DFT results

compound  symmetry  system  functional  volume [Å³ per atom]  observed
Ga5AlSb4As2  P3m1  -  GGA-PBEsol  27.0  -
KNaLiVTe4  I-4  -  PET-MAD-S 1.6+D3(BJ) (machine-learned potential)  32.8  -
LiBeAs  P63mc  -  r²SCAN  13.4  LiBeAs (P4/nmm): volume = 14.57 Å³/atom (diffraction)
MoSTe  F-43m  -  HSE  22.3  -
Mg2LaHgP3  P63/mmc  -  HSE  24.0  -
AlBiO4  Cmmm  -  r²SCAN  11.2  -
wurtzite BeO  P63mc  -  PET-OMAD-S (machine-learned potential)  6.9  volume = 6.90 Å³/atom (diffraction)
WMoSe4  R3m  -  rVV10  21.3  -
TlLiMg3O4  Cm  -  DFT-LDA  12.0  -
rhombohedral LaGaO3  R-3c  -  GGA-PBEsol  11.7  volume = 11.91 Å³/atom (diffraction)
CuScS2  I-42d  -  GGA-PBEsol  20.2  CuScS2 (P3m1): volume = 18.40 Å³/atom (diffraction)
HgF2  Fm-3m  -  GGA-PBEsol  14.2  volume = 14.17 Å³/atom (diffraction)
LaPtSi  I41md  -1.5% biaxial strain in the (001) plane  SCAN+rVV10  21.3  -
ZrSc2Pt3Pd3In3  Imm2  -2% equibiaxial strain in (100)  GGA-PBEsol  16.9  -
CAS2  P-3  -  AM05  12.9  CaAl2Si2O8 (P-1): volume = 12.87 Å³/atom (diffraction)
ordered AlSe0.5S0.5  P2/m  -  HSE06+D3  23.8  -